PBE gives HfTi2V2N5 (space group Immm) an electronic density of states near the Fermi level (within about 0.2 eV) of 0.636 states/eV per atom.
PBEsol gives SrHfP<sub>2</sub> (space group #166) (at 1.5 GPa) a lattice constant a of 3.827 angstrom, a lattice constant c of 20.32 angstrom, a theoretical density of 6.340 g/cc and a mean NN distance of 2.711 angstrom.
PBE gives ordered Sn<sub>0.25</sub>Si<sub>0.75</sub> (space group #42) (+0.75% biaxial strain in the (010) plane) a cell volume per atom of 26 Å³/atom.
PBE predicts that CaCdPCl (space group #25) has a cell volume per atom of 24 Å³/atom.
PBEsol gives epsilon-FeSi-type NiSi a calculated E<sub>g</sub> of 0.0 eV. Experiment gives NiSi (Pnma) a band gap of 0 eV (a metal, no gap).
r2SCAN gives ordered Ga<sub>0.5</sub>Al<sub>0.5</sub> (space group #12) (+3% biaxial strain in the (001) plane) a mean Fermi velocity ⟨v<sub>F</sub>⟩ of 13.59 10⁵ m/s, a total energy per atom referenced to zero strain of 10.52 meV per atom and an average in-plane normal stress (+ tensile, − compressive) of 3.024 GPa.
LDA predicts that In<sub>4</sub>TeSe<sub>2</sub>S (space group #160) has a cell volume per atom of 29 Å³/atom.
GLLB-SC predicts that AlAs (-1% biaxial strain in the (001) plane) has a calculated E<sub>g</sub> of 2.5 eV. Experimentally, unstrained AlAs (zincblende, F-43m) has a band gap of 2.15 eV (300 K, indirect, excitonic gap, photoluminescence).
PBEsol gives Ag<sub>6</sub>TeSe<sub>5</sub> (space group #156) (+1.5% uniaxial strain along [0001], other dimensions held) a mean NN distance of 2.543 angstrom, a shortest Ag nearest-neighbour distance of 2.551 angstrom and a longest Ag bond length in the first coordination shell of 2.726 angstrom.
LDA predicts that ordered W<sub>0.75</sub>Mo<sub>0.25</sub>O<sub>3</sub> (space group #123) (-2% biaxial strain in the (110) plane) has a strain along the (110) plane normal of 1.611 %.
PBEsol predicts that HfZrTi<sub>2</sub>O<sub>8</sub> (space group #35) has a calculated E<sub>g</sub> of 2.3 eV.
PBEsol predicts that Ba2ScNbO6 (space group Pmm2) has an average electron effective mass of 0.81 m₀.
PBEsol gives Ba<sub>2</sub>SrSn<sub>3</sub>O<sub>9</sub> (space group #123) (-1.5% biaxial strain in the (001) plane) a total energy per atom referenced to zero strain of 7.069 meV per atom and an average in-plane normal stress (+ tensile, − compressive) of -5.337 GPa.
PBEsol predicts that Mn<sub>2</sub>Fe<sub>2</sub>Co (space group #8) (+1.2% biaxial strain in the (001) plane) (remark: doubtful) has a longest Fe bond length in the first coordination shell of 2.472 angstrom and a strain along the (001) plane normal of -0.683 %.
SevenNet-l3i5 (machine-learned potential) gives AgCuCl<sub>2</sub> (space group #123) a lowest Γ-point phonon frequency excluding acoustic modes (imaginary reported as negative) of -104.5 cm⁻¹.
WC predicts that AlN (space group #216) (-1% biaxial strain in the (111) plane) has an average electron effective mass of 0.36 m₀.